HSE06 predicts that a (11-20)-oriented surface of ordered Mg0.25Zn0.75S0.75Se0.25 (space group P3m1) (3.9 Å film) has a mean nearest-neighbor separation of 2.289 Å, a geometric slab thickness excluding atomic radii of 2.550 Å and a minimum interatomic distance of 2.260 Å.
AM05 predicts that a (110)-oriented surface of cubic BiRb3 (12.6 Å film) has a VBM depth below vacuum of 1.5 eV.
LDA gives AlMn (space group Pm-3m) a density of states N(E) averaged over approximately EF ± 0.4 eV of 1.169 states/eV per atom, a near-EF spin polarization of -65.54 % and a maximum spin magnetic moment on a single atom of 1.864 μB. When AlMn (τ, P4/mmm) is measured, the ordered moment is 1.94 μB (for Mn).
r2SCAN+D3(BJ) gives Br substituting for O in Ti3SiO (space group Cmcm) (1 in 6) a substitution energy of 7.4 eV.
LDA predicts that a neutral Cl vacancy (site 2 of 3) in SnCl2 (space group C2/m) (27-atom cell) has a total magnetic moment per cell of 1 μB and a maximum spin magnetic moment on a single atom of 0.673 μB.
HSE06 gives Mn substituting for Au in Au2Nb (space group P6/mmm) (1 in 18) a density of states N(E) averaged over approximately EF ± 0.4 eV of 0.306 states/eV per atom, a near-EF spin polarization of -20.52 % and a maximum spin magnetic moment on a single atom of 4.322 μB.
HSEsol gives MnHf3Sc3Te2 (space group P-62m) a density of states N(E) averaged over approximately EF ± 0.4 eV of 0.524 states/eV per atom, a near-EF spin polarization of -3.42 % and a maximum spin magnetic moment on a single atom of 2.954 μB.
LDA predicts that AgPt3Ca2Ge4 (space group P-4m2) has a density of states N(E) averaged over approximately EF ± 0.4 eV of 0.456 states/eV per atom.
GGA-PBEsol gives a neutral Sn vacancy (site 1 of 3) in Sn3Cu2Au (space group P-3m1) (36-atom cell, from the pure elements) a defect formation enthalpy ΔHf of 1.9 eV.
GGA-PBEsol predicts that a (11-20)-oriented surface of CuSrGe (space group P-6m2) (8.3 Å film) has a density of states N(E) averaged over approximately EF ± 0.2 eV of 0.852 states/eV per atom.
LDA gives HfSi2C3 (space group Imm2) a mh* (harmonic average over directions) of 0.934 m0.
r²SCAN gives Bi substituting for Re in a sheet of ReZrS4 (1 in 6) a lattice constant a of 6.985 Å, a b of 12.14 Å, a geometric thickness (center to center of the outermost atoms) of 3.415 Å, a mean dopant–neighbour distance over the 7 closest atoms of 2.848 Å and an areal strain based on area per atom of 4.668 %.
HSE06 predicts that BaAg2SiSe2Te2 (space group C2) has a calculated largest eigenvalue gap in the neighborhood of the Fermi level of 1.054 eV and a calculated energy separation between the highest filled and lowest empty states of 1.054 eV.
DD-r2SCANH predicts that Au substituting for vanadium in scheelite-type VLuO4 (12.5% Au) (remark: doubtful: the cell's symmetry or starting geometry may have kept it from a lower structure) has a calculated largest eigenvalue gap in the neighborhood of the Fermi level of 2.081 eV, a calculated energy separation between the highest filled and lowest empty states of 2.081 eV, a total magnetic moment per cell of 2 μB and a maximum spin magnetic moment on a single atom of 0.452 μB. Experiment gives undoped VLuO4 (I41/amd) a band gap of 3.79 eV (normal-incidence reflectance maximum).
r²SCAN predicts that vanadium substituting for Cu (site 1 of 2) in enargite-type Cu3PSe4 (1 in 12) has a lattice constant a of 7.720 Å, a b of 6.639 Å, a lattice parameter c of 6.524 Å, a mean dopant–neighbour distance over the 4 closest atoms of 2.320 Å and a volume change per atom of 2.442 %.
BLYP gives CrRh4 (space group I4/m) a density of states N(E) averaged over approximately EF ± 0.2 eV of 1.070 states/eV per atom, a near-EF spin polarization of 18.69 % and a maximum spin magnetic moment on a single atom of 1.930 μB.
r²SCAN predicts that DyNbO4 (space group C2/c) has a volume per atom of 12 Å³ per atom.
HSE06 gives a (001)-oriented surface of SnRu5Sc6 (space group Immm) (20.3 Å film) (remark: doubtful: it includes the strain energy of another functional's geometry) a γ_surf of 2.4 J/m^2.
r²SCAN gives a (100)-oriented surface of BaSbO2Cl (space group Cmcm) (5.8 Å film) a conduction band minimum below the vacuum level of 3.4 eV.
r²SCAN predicts that a neutral S vacancy (site 1 of 4) in Cr5KS8 (space group C2/m) (28-atom cell) (remark: not the ground state) has an average outward relaxation of the first-neighbor shell around the defect of 0.068 Å and a displacement d_max of the most displaced host atom of 0.236 Å.
GGA-PBEsol gives a neutral As interstitial in Ga6AlAsSb6 (space group R3m) (42-atom cell, from the pure elements) a defect formation enthalpy ΔHf of 2.0 eV.
r²SCAN predicts that C substituting for P in ordered Ga1.5Al1.5N2P (space group P-4m2) (1 in 8) has a lattice constant a of 3.361 Å, a lattice parameter c of 14.04 Å, a mean dopant–neighbour distance over the 4 closest atoms of 1.942 Å and a volume change per atom of -2.320 %.
r²SCAN predicts that a (100)-oriented surface of perovskite ZnGeO3 (space group Pnma) (7.6 Å film) has a conduction band minimum below the vacuum level of 4.8 eV.
r²SCAN gives Zn substituting for Au (6-fold site) in YPdAu4 (space group R3m) (1 in 16) a density of states N(E) averaged over approximately EF ± 0.4 eV of 0.403 states/eV per atom.
r²SCAN predicts that S substituting for Sb in InAl3P2Sb2 (space group Cmm2) (25% S) has a calculated energy separation between the highest filled and lowest empty states of 0.000 eV.
r²SCAN predicts that a neutral Cd vacancy (site 2 of 3) in Zn4Cd3O7 (space group R3m) (42-atom cell) has a maximum spin magnetic moment on a single atom of 0.475 μB.
r²SCAN gives a neutral Rh vacancy in Al6CoRh2Ru3 (space group Immm) (24-atom cell) a density of states N(E) averaged over approximately EF ± 0.4 eV of 0.347 states/eV per atom.
LDA gives neutral O in an interstitial position in Ti2SbS (space group R3m) (52-atom cell, from the pure elements) (remark: doubtful: it includes the strain energy of another functional's geometry) a defect formation enthalpy ΔHf of -2.6 eV.
MS0 gives a neutral In vacancy (site 6 of 6) in In3N2As (space group Cm) (36-atom cell, from the pure elements) (remark: doubtful: it includes the strain energy of another functional's geometry) a defect formation enthalpy ΔHf of 1.5 eV.
GGA-PBEsol gives K5CuSb2 (space group R-3m) a calculated largest eigenvalue gap in the neighborhood of the Fermi level of 0.849 eV and a calculated energy separation between the highest filled and lowest empty states of 0.849 eV.
optPBE-vdW predicts that In substituting for Mg in MgY2Rh (space group P4/mmm) (1 in 8) has a density of states N(E) averaged over approximately EF ± 0.4 eV of 0.762 states/eV per atom.
GGA-PBEsol predicts that YLaO2 (space group R-3m) has a volume per atom of 20 Å³ per atom.